Calculated properties

Crystal, Space group, measured, Theory, Remark, Bulk modulus B [GPa]
CuInSeS, Cc, -, DFT (r2SCAN), -, 67
TiAg2MgS4, I-4, -, DFT (PBEsol), -, 65
NiFe5Mn, R3m, -, MEAM (force field), -, 169
RuFeAl2, Fm-3m, -, PET-OMat-S (machine-learned potential), -, 186
SnGe4CSi2, P1, -, GFN1-xTB (tight binding), -, 87
AuAgCs2Te2, P-6m2, -, DFT (PBEsol), -, 29
AgCuO2, I4_122, AgCuO2 (C2/m): bulk modulus 118.2 GPa (high-pressure X-ray powder diffraction to 36 GPa), SevenNet-0 (machine-learned potential), -, 117
Ca2LaInSe4, P2/m, -, DFT (r2SCAN), -, 46
chalcopyrite BeSiAs2, -, -, hybrid DFT (HSE06), -, 85
Y2Sc6Sb3As5, Imm2, -, SevenNet-l3i5 (machine-learned potential), -, 71
Zn3Mg3S5Se, Cm, -, PET-OMat-S (machine-learned potential), -, 59
Ag2Te2S, C2/m, -, PET-OMAD-S (machine-learned potential), -, 51
VZrN2, P3m1, -, DFT (PBEsol), -, 268
Fe5Co3B8, Pmm2, -, SevenNet-l3i5 (machine-learned potential), -, 272
Bi2Rb2O5, P1, -, DFT (r2SCAN), doubtful: a reported test of magnetic order or of stability may not show what is said of it, 28
Al5AsTe2Se2, Immm, -, DFT (PBEsol), -, 65
Al5Ag3, Cm, -, EAM (force field), -, 99
Pt3ZrCa2Ge4, P-4m2, -, DFT (PBEsol), -, 112
Zr6CN4O, C2, -, MACE-MPA-0 (machine-learned potential), -, 238
BaFeRhP2, I-4m2, -, hybrid DFT (HSE06), -, 99
Ta2W3Mo4, P-3m1, -, DFT (PBEsol), -, 282
InGa2ScO6, C2/c, -, MACE-MPA-0 (machine-learned potential), -, 137
Mn2Fe3Ge3, R-3m, -, PET-OMat-S (machine-learned potential), -, 207
Bi4S5Se, C2/m, -, PET-OMat-S+D3(BJ) (machine-learned potential), -, 34
Cd6K3Rb3As4P2, C2/m, -, PET-OMat-S (machine-learned potential), -, 25
Ca6SeTe2S3, C2, -, SOGGA11, -, 43
TiHf3As4, P3m1, -, DFT (r2SCAN), -, 131
Al6Cu2Ru, P-3m1, -, DFT (PBEsol), -, 108
Ga3In5P4As4, Cm, -, MACE-MPA-0+D3(BJ) (machine-learned potential), -, 67
Cd3HgS4, Amm2, -, DFT (PBEsol), -, 56
Co3ZrHf2, P4/mmm, -, DFT (PBEsol), -, 154
Pb3ZnLa5, P6_3/mcm, -, DFT (r2SCAN), -, 49